First-principles data

MnIn2CrO7 (C2/m) | r2SCAN+U | volume: 10.6 Å³ per atom
tetragonal KCaO6(O2) (I-4c2, no. 120), compare: mixture | PBE against the same mixture | energy in PBE above the mixture of its competing phases: 74 meV per atom
rhombohedral CsCaCl3 (R-3c, no. 167) | r²SCAN | electronic permittivity by r2SCAN: 2.66
hexagonal RhTl (P6_3/mmc, no. 194) | r²SCAN | density: 12.18 g/cm³ | cohesive energy: 3.58 eV/atom | states at Fermi level: 0.63 per eV per atom
TaFeCoAl (F-43m) | r²SCAN | computed band gap: 0.00 eV
monoclinic Sr2BN2(N3) (P2/m, no. 10) | r²SCAN | electronic permittivity by r2SCAN: 3.43
cubic Rb2AgFeCl6 (Fm-3m, no. 225) | r2SCAN+U+rVV10 | volume: 25.5 Å³ per atom
Li3BO3 (P63/m) | r²SCAN | energy of formation: -2.40 eV per atom
trigonal VSe2 (P-3m1, no. 164) | PBE | energy of formation: -0.70 eV per atom
orthorhombic HfWRe (Imma, no. 74) | r²SCAN | energy of formation: -0.32 eV per atom
cubic Na2RuNbO6 (Fm-3m, no. 225) | r²SCAN | net moment: 0.00 μB per atom
tetragonal LiCaAl3N4 (I4_1/a, no. 88) | r2SCAN+rVV10 | bulk modulus: 137 GPa
double perovskite La2ZnRhO6 | r²SCAN | density: 7.23 g/cm³ | energy above competing phases: -10 meV/atom | cohesive energy: 5.69 eV/atom
tetragonal CsNaH2 (I-42d, no. 122) | r²SCAN | bulk modulus: 13 GPa
monoclinic BaBiBS4 (C2/m, no. 12) | PBE | volume: 26.0 Å³ per atom [experiment: volume 24.76 Å³/atom (293 K, diffraction)]
InHfTaO6 (P-1) | r2SCANh | computed band gap: 4.81 eV